Calculated properties

## orthorhombic GdPd2S (gadolinium palladium sulfide) [Cmcm]
r2SCAN meta-GGA results
volume: 19 Å³/atom

## orthorhombic CrMoI2Cl4 [Fdd2]
r2SCAN+U+rVV10 results
volume: 29 Å³/atom

## UAuSi [P-6m2]
r2SCAN meta-GGA results
volume: 21 Å³/atom
experiment: volume 20.18 Å³/atom (diffraction)

## TiO2 [Fd-3m]
HSE06 hybrid DFT results
volume: 24 Å³/atom
experiment: TiO2 (P42/mnm): volume 10.39 Å³/atom (diffraction)

## trigonal LaYFe2I (lanthanum yttrium iron iodide) [P3m1]
DFT (PBE) results
volume: 25 Å³/atom

## Na2YCuSe3 [P21/m]
HSE06 hybrid DFT results
volume: 23 Å³/atom

## rhombohedral intermetallic Ti6InPb [R-3m]
r2SCAN meta-GGA results
volume: 18 Å³/atom

## monoclinic CuAu2RhO4 (copper gold rhodium oxide) [P2/m]
r2SCAN meta-GGA results
volume: 12 Å³/atom

## Cs2Pb2O3 [I213]
DFT (PBE) results
volume: 29 Å³/atom

## orthorhombic KCN (potassium cyanide) [Imm2]
DFT (PBE) results
volume: 24 Å³/atom

## monoclinic AgCrO4 (silver chromium oxide) [C2/c]
r2SCAN+U results
volume: 16 Å³/atom

## Cr2Be3B [P63/mmc], no spin
r2SCAN meta-GGA results
volume: 8 Å³/atom

## tetragonal MnF4 (manganese tetrafluoride) [I4/mmm]
DFT (PBE) results
volume: 15 Å³/atom

## orthorhombic Gd3Si2H4 [Cmmm]
r2SCAN meta-GGA results
volume: 14 Å³/atom

## rhombohedral Na6LiF7 (sodium lithium fluoride) [R-3]
DFT (PBE) results
volume: 12 Å³/atom

## SrSi2 [P-3m1]
DFT (PBE) results
volume: 24 Å³/atom
experiment: SrSi2 (P4132): volume 23.26 Å³/atom (diffraction)

## orthorhombic Bi8O9Se3 [Imm2]
DFT (PBEsol) results
volume: 18 Å³/atom

## orthorhombic Li2O2 (lithium peroxide) [Pnnm]
r2SCAN meta-GGA results
volume: 9 Å³/atom
experiment: Li2O2 (P63/mmc): volume 8.37 Å³/atom (diffraction)

## ZrGa2 [Cmmm]
DFT (PBE) results
volume: 18 Å³/atom
experiment: volume 17.69 Å³/atom (diffraction)

## Cu2MgSnS4 [Pm]
r2SCAN meta-GGA results
volume: 19 Å³/atom

## orthorhombic TiB4 (titanium boride) [Immm]
DFT (PBE) results
volume: 9 Å³/atom

## Cs3CoFeO5 [Pc]
r2SCAN+rVV10 results
volume: 20 Å³/atom

## orthorhombic EuRe2B6 (europium rhenium boride) [Cmmm]
DFT (PBE) results
volume: 11 Å³/atom

## cubic Lu5Ir6Ge6 (lutetium iridium germanide) [Im-3m]
r2SCAN meta-GGA results
volume: 18 Å³/atom

## triclinic MgSO4·4H2O [P1]
r2SCAN+rVV10 results
volume: 8 Å³/atom
experiment: MgH8SO8 (P21/c): volume 8.84 Å³/atom (diffraction)

## NiCoO(PO4) [C2/c]
r2SCAN meta-GGA results
volume: 10 Å³/atom

## LiB3O5 [C2]
r2SCAN meta-GGA results
volume: 7 Å³/atom
experiment: LiB3O5 (Pna21): volume 8.97 Å³/atom (248 K, diffraction)

## RbRu3O5N [P21/m]
r2SCAN+rVV10 results
volume: 15 Å³/atom

## tetragonal Ce4BiN2Te [P4mm]
DFT (PBE) results
volume: 25 Å³/atom

## post-aragonite strontium carbonate
HSE06 hybrid DFT results
volume: 12 Å³/atom
experiment: SrCO3 (Pnma): volume 12.95 Å³/atom (diffraction)

## Mg4Mo3O13 [I-42m]
DFT (PBE) results
volume: 16 Å³/atom

## trigonal KOsMoBr6 (potassium osmium molybdenum bromide) [P3m1]
r2SCAN meta-GGA results
volume: 33 Å³/atom